Computed values

At the r²SCAN level, trigonal Mg2CdO3 (magnesium cadmium oxide) (P-3m1, No. 164) shows a density ρ of 5.51 g/cm3, a signed distance to the hull of all other phases (positive above) of 56 meV per atom and an atomisation energy per atom of 4.52 eV per atom.
At the HSE06 level, CuPd3O4 (Pmna) shows a computed smallest direct gap of 1.81 eV and a computed band gap including spin-orbit coupling of 1.68 eV.
According to r²SCAN, MnGe3O8 (Immm) (temperature: 300) has a Γ_4ph/Γ_total of heat-carrying phonons at 300 K (r2SCAN, BTE) of 2.6 % and a phonon MFP at 50% of cumulative κL at 300 K from the Boltzmann transport equation with r2SCAN of 76.4 nm.
At the vdW-DF-cx level, trigonal molybdenum ditelluride (MoTe2) (P-3m1, No. 164) shows a formation enthalpy of -0.21 eV per atom. In the lab, MoTe2 (P21/m) shows a formation enthalpy of -84 kJ/mol, or -0.2902 eV/atom (powder, 298.15 K, quoted from O'Hare and Hope).